DFT results

Crystal, Symmetry, System, Theory, Remark, Result, observed
AlBAs₂(112̄0) surface, "R3m, No. 160", 3.7 Å thick film, PBE, -, nearest-neighbor distance averaged over all atoms 2.109 Å; height difference between the highest and lowest nuclei in the film 2.692 Å; separation of the closest pair of atoms 1.986 Å, -
intermetallic Mg₃La, "Fm3̄m, No. 225", -, r²SCAN, -, density of states within about 0.4 eV of the Fermi energy 0.437 states/eV per atom; Voigt–Reuss–Hill shear modulus 28.74 GPa; Hill-averaged Young's modulus 69.14 GPa; second-order elastic constant C11 63.78 GPa; second-order elastic constant C12 26.34 GPa; second-order elastic constant C44 38.30 GPa, -
FeSi-type RuSi, P213, "neutral Si vacancy, 32-atom cell, Si-rich", PBEsol, -, formation energy 3.25 eV, -
intermetallic HfNi, -, "(001) surface slab, thickness of about 8 Å, with substitution of the outermost Hf by Ti", optB88-vdW, -, work function φ 4.27 eV, -
Cs₂CdPbBr₆ (cesium cadmium lead bromide), "P4/mmm, No. 123", -, r²SCAN, -, density ρ 4.674 g/cm³; nearest-neighbor distance averaged over all atoms 3.048 Å; average distance between Pb and its 6 nearest neighbours 2.947 Å; average distance between Cd and its 6 nearest neighbours 2.793 Å, -
arsenopyrite FeAsS(1 0 0) surface, -, 15.6 Å thick film, PBE, doubtful, electron affinity χ 4.72 eV, -
Al₄HfTiO₁₀ (aluminum hafnium titanium oxide), "Amm2, No. 38", "N dopant on an O site (next to 2 Al and 2 Hf), 10% N doping", r²SCAN, doubtful: two programs disagree under PBEsol, highest spin moment of any atom 0.527 Bohr magnetons, -
chalcopyrite SnCdAs₂, -, -, r2SCAN+D3(BJ), doubtful: it includes the strain energy of another functional's geometry, E_form -0.18 eV per atom, formation enthalpy -60.7 kJ/mol
Al₂InP₂As, "P3m1, No. 156", "Cd dopant on an In site, 25% Cd doping", r²SCAN, "doubtful: the moment doesn't fit the electron count, so bands are partly filled on this k-mesh", net spin magnetization integrated over the cell 0.553 Bohr magnetons; highest spin moment of any atom 0.084 Bohr magnetons, -
MnP-type NiSi(0 0 1) surface, "Pnma, No. 62", 11.2 Å thick film, PBEsol, -, density of states within about 0.2 eV of the Fermi energy 0.400 states/eV per atom, -
antifluorite Be₂B, "Fm3̄m, No. 225", "Al dopant on a Be site, 1 in every 32 substituted", PET-OMat-S (machine-learned potential), -, ΔE_sub -0.01 eV, -
B2 CoAl, Pm-3m, "(110) surface, 8.1 Å film", SevenNet-0 (machine-learned potential), -, surface formation energy 2.03 J m-2, -
Hf₂SSeTe₂, "Cm, No. 8", "freestanding sheet, 1 monolayer", PET-OMat-S (machine-learned potential), doubtful: it includes the strain energy of another functional's geometry, E_form -1.14 eV per atom, -
Mo2SSe3, Pmn21, -, LDA, doubtful: it includes the strain energy of another functional's geometry, E_form -0.81 eV per atom, -
ordered Mg₀.₅Zn₀.₅O(1 1 0) surface, "P4/mmm, No. 123", 12.7 Å thick film, PBEsol+D3(BJ), -, ionization potential 4.39 eV, -
TiTaNb₂C₄ (titanium tantalum niobium carbide), "P4mm, No. 99", "vanadium dopant on a Nb site (site 2 of 2), 1 in every 8 substituted", r²SCAN, -, cell length a 3.131 Å; cell parameter along the c axis 8.841 Å; average of the 6 shortest interatomic distances from the doping site 2.179 Å; relative change in volume per atom -1.177 %, -
LuAlO₃ (lutetium aluminum oxide), "R32, No. 155", -, mBJ, -, computed band-gap energy 6.20 eV, -
alpha-PbO, P4/nmm, "sheet, 3 layers", r2SCAN+rVV10, -, ionization potential 4.37 eV, -
Al₄InAs₄Sb(0 1 0) surface, "Imm2, No. 44", 4.1 Å thick film, PBE, doubtful: it includes the strain energy of another functional's geometry, surface formation energy 0.53 J m-2, -
ordered Ga₀.₄Al₀.₆As, "I4̄m2, No. 119", -, PBE, -, cell length a 4.063 Å; cell parameter along the c axis 28.63 Å; density ρ 4.181 g/cm³; nearest-neighbor distance averaged over all atoms 2.483 Å; separation of the closest pair of atoms 2.480 Å, -
ordered PbS₀.₈Te₀.₂, "I4/m, No. 87", "neutral Pb vacancy (next to 4 S and 2 Te), relative to the pure elements, supercell of 30 atoms", PET-OMat-S (machine-learned potential), -, formation energy 1.49 eV, -
hR6-CaSi₂, -, -, PBE, -, density of states within about 0.2 eV of the Fermi energy 0.169 states/eV per atom, -
intermetallic RhCoAl₂, "P4/mmm, No. 123", "neutral Rh-on-Co antisite, relative to the pure elements, supercell of 32 atoms", r²SCAN, -, formation energy -1.11 eV, -
chalcopyrite AlCuS₂(1 1 0) surface, -, 3.8 Å thick film, PET-MAD-S 1.6+D3(BJ) (machine-learned potential), -, surface formation energy 0.66 J m-2, -
CSi₃, "R3m, No. 160", "As dopant on a C site, 1 in every 7 substituted", GFN1-xTB (tight binding), -, density of states within about 0.4 eV of the Fermi energy 0.151 states/eV per atom, -
ordered MoS₁.₇₅Se₀.₂₅, "P3m1, No. 156", -, SevenNet-0+D3(BJ) (machine-learned potential), -, bulk modulus K 59 GPa, -
MgCaO₂ (magnesium calcium oxide), "R3̄m, No. 166", "In dopant on a Ca site, 1 in every 7 substituted", PBEsol, doubtful, net spin magnetization integrated over the cell 0.266 Bohr magnetons; highest spin moment of any atom 0.085 Bohr magnetons, -
WSiC2, R3m, "Al substituting for Si, 1 in 7", optB88-vdW, doubtful: it includes the strain energy of another functional's geometry, ΔE_sub -0.40 eV, -
shandite-type Sn₂Co₃S₂, -, "neutral S vacancy, relative to the pure elements, supercell of 28 atoms", PBEsol, -, formation energy 2.64 eV, -
MoSSe, "P3̄m1, No. 164", -, HSE03, -, computed band-gap energy 0.93 eV, "MoSSe (P3m1): optical gap 1.68 eV (film, 1 layer, photoluminescence)"
TiSi2, -, "(001) film, about 7 Å thick, with V for the outermost Si", PBEsol, -, magnetic moment 0.23 μB per atom, -
SnGeSSe, R3m, -, PET-OMAD-S (machine-learned potential), -, bulk modulus K 46 GPa, -